## ordered BaZr<sub>0.5</sub>Ti<sub>0.5</sub>O<sub>3</sub> (space group #123)
PW91 results
remark: doubtful
conduction-band effective mass: 0.71 mₑ

## ordered Ga<sub>0.4</sub>Al<sub>0.6</sub>Sb<sub>0.4</sub>As<sub>0.6</sub> (space group #8)
rSCAN results
remark: doubtful: it includes the strain energy of another functional's geometry
formation energy per atom: -0.42 eV atom⁻¹

## PPbSbZn<sub>2</sub> (space group #99), at 2 gigapascals
DFT-LDA results
mean atomic volume: 22.7 Å3/atom

## wurtzite TeZn
CHGNet 0.3.0 (machine-learned potential) results
mean atomic volume: 29.6 Å3/atom
experiment: volume 27.59 Å³/atom (diffraction)

## ReNiSb (space group F-43m)
MACE-MPA-0 (machine-learned potential) results
mean atomic volume: 16.9 Å3/atom

## Sc3GaO6 (space group R3), -1.5% biaxial strain in the (11-20) plane
r²SCAN results
remark: doubtful
conduction-band effective mass: 1.91 mₑ

## ScTe<sub>2</sub>Tl (space group #123)
GGA-PBEsol results
density: 7.949 g/cc
average nearest-neighbor distance ⟨d<sub>NN</sub>⟩: 3.247 Å
lattice parameter along the a axis: 5.269 Å
unit cell dimension c: 3.796 Å
avg. NN distance at the Sc site (10 neighbors): 3.343 Å

## CaH<sub>4</sub>Mg (space group #11), -2.25% (010) biaxial strain
GGA-PBE results
lowest zone-center optical phonon frequency (negative if imaginary): 112.6 1/cm

## AsIMg<sub>2</sub> (space group #160), -1.5% (0001) biaxial strain
PET-OMAD-S (machine-learned potential) results
mean atomic volume: 30.6 Å3/atom

## Co<sub>9</sub>PdPt<sub>2</sub> (space group #123)
EAM (force field) results
second-order elastic constant C<sub>44</sub>: 89.19 GPa

## ordered Sn<sub>0.125</sub>Ge<sub>0.875</sub> (space group #215)
GFN1-xTB (tight binding) results
DOS within ~0.2 eV of E<sub>F</sub>: 0.043 states/eV per atom
Hill shear modulus: 30.44 GPa
E<sub>VRH</sub>: 79.69 GPa
second-order elastic constant C<sub>11</sub>: 101.3 GPa
second-order elastic constant C<sub>12</sub>: 53.64 GPa
second-order elastic constant C<sub>44</sub>: 35.85 GPa

## Pb<sub>2</sub>Rh<sub>3</sub>Se<sub>2</sub> (space group #166), at 2 gigapascals
SevenNet-0 (machine-learned potential) results
mean atomic volume: 20.0 Å3/atom

## LiRu<sub>2</sub>Ta (space group #225), constrained to the LiWRu<sub>2</sub> lattice
MACE-MPA-0 (machine-learned potential) results
longitudinal wave velocity of the polycrystalline aggregate: 5.347 km/s
isotropic aggregate V<sub>S</sub>: 2.739 km/s
θ<sub>D</sub> from the mean sound velocity: 380.9 K

## MnNiRhSn (space group #216)
GGA-PBEsol results
DOS within ~0.2 eV of E<sub>F</sub>: 0.736 states/eV per atom
mean Fermi speed: 4.099 10⁵ m/s
spin polarization near E<sub>F</sub>: -31.70 %
largest single-site spin moment (m<sub>max</sub>): 3.582 μB

## ordered Ta<sub>0.2</sub>Nb<sub>0.8</sub>N (space group #166), at 3 gigapascals
GGA-PBE results
lattice parameter along the a axis: 3.122 Å
unit cell dimension c: 38.01 Å
density: 9.671 g/cc
average nearest-neighbor distance ⟨d<sub>NN</sub>⟩: 2.194 Å
smallest first-neighbour distance of tantalum: 2.181 Å
largest Ta–ligand distance in the first coordination shell: 2.181 Å

## GaN, 2D form
r²SCAN results
ionization potential: 5.53 eV